DFT results

r2SCAN+rVV10 gives rhombohedral CoNi₃Si₈ (R-3m) a volume of 12.7 Å³ per atom. PBEsol predicts that TiN (remark: without LO-TO splitting) has a top zone-centre optical mode of 535 cm^-1. PET-MAD-S 1.6 (machine-learned potential) gives Sn4Ge4SeTe7 (Cm) a ΔE_f of -0.16 eV/atom. PET-OMAD-S (machine-learned potential) gives hexagonal KSnSb (P6₃mc) a ΔE_f of -0.34 eV/atom. revPBE predicts that a 2D sheet of SnSb₂S₂Te₂ (in-plane ε_xx = ε_yy = +2%) has a strain energy of 4.539 meV/atom and an average in-plane stress (tensile positive) of 1.742 N/m. PET-OMat-S (machine-learned potential) gives tetragonal In₂AlSbAs₂ (I-4m2) (-2% (001) biaxial strain) a lowest optical-branch frequency at the BZ center (negative for an imaginary mode) of 40.23 cm^-1. PBE gives a 2D sheet of GeSb₂Te₄ a calculated E_gap of 0.76 eV. PBEsol gives tetragonal SrSnZr₂O₆ (P4/mmm) a mass density of 5.706 g cm⁻³, a mean nearest-neighbour distance of 2.234 Å, an a of 4.131 Å, a cell length c of 8.268 Å and a ⟨d_NN⟩ (Sr site, 12-fold coordination) of 2.900 Å. PBE predicts that Ti4C3N (Pm-3m) (on the lattice of Hf4C3N) has a near-Fermi-level density of states (DOS, window half-width ≈ 0.2 eV) of 0.288 states/eV per atom, a G_VRH of 96.60 GPa, a Young's modulus E in the Hill approximation of 216.7 GPa, a second-order elastic constant C11 of 166.4 GPa, a second-order elastic constant C12 of 59.87 GPa and a second-order elastic constant C44 of 143.8 GPa. PBE predicts that Zr9V4Co (P63/mmc) has a volume of 19.5 Å³ per atom. PBEsol gives a 2D sheet of HfZrSe₄ (uniaxial strain ε_yy = -2.4%, y in-plane and ⊥ shortest lattice vector) an electron affinity χ of 5.20 eV. r2SCAN predicts that tetragonal CuAl₂ (I4/mmm) (+2.4% (001) biaxial strain) has a volume of 14.6 Å³ per atom. Measurements on unstrained CuAl2 (I4/mcm) find a volume of 14.96 Å³/atom (diffraction). PBEsol predicts that orthorhombic Pt₅CoSi₂Ge (Amm2) has a near-Fermi-level density of states (DOS, window half-width ≈ 0.2 eV) of 0.527 states/eV per atom and a spin polarization near E_F of -12.69 %. MEAM (force field) predicts that MnFeCo2Ni4 (Pmm2) has a lowest optical-branch frequency at the BZ center (negative for an imaginary mode) of 152.6 cm^-1. PBE gives monoclinic Ti₄Pt₃NiSi₈ (Pm) (under uniaxial strain of -1% in the [001] direction) a distance from platinum to the furthest atom in its first coordination sphere of 2.929 Å and an average transverse strain of 0.360 %. HSE06+D3(BJ)-ATM gives marcasite-type RuAs2 (Pnnm) (-1.5% uniaxial strain along [010]) a calculated E_gap of 0.89 eV. Experiment gives unstrained RuAs2 (Pnnm) a band gap of 0.69 eV (powder, temperature-dependent resistivity). PBEsol gives ZrVTe8 (P422) (-1% uniaxial strain along [110]) a magnetization M of 0.07 μ_B/atom. PBEsol gives orthorhombic Mg₂CdO₃ (Immm) (-1.5% (001) biaxial strain) a volume of 10.5 Å³ per atom. HSE06 predicts that trigonal LiSbSe₂ (P3m1) has a calculated E_gap of 0.65 eV. GW (G₀W₀@LDA) gives trigonal Mo₂SSe₃ (P3m1) (remark: doubtful) a calculated E_gap of 1.00 eV. PET-OMat-S (machine-learned potential) gives tetragonal NbFeCo₃Cu₃ (P-4m2) a volume of 12.1 Å³ per atom. WC gives Y2Sc5N7 (R-3m) (+3% biaxial strain in the (0001) plane) a near-Fermi-level density of states (DOS, window half-width ≈ 0.4 eV) of 0.044 states/eV per atom. WC gives trigonal Ga₅AlP₄As₂ (P3m1) (uniaxially strained by +1.6% along [11-20], zero transverse strain) (remark: doubtful) an average electron effective mass of 0.22 m_0. HSE06 gives rhombohedral H₂TaNbO₆ (R-3) a calculated E_gap of 3.40 eV.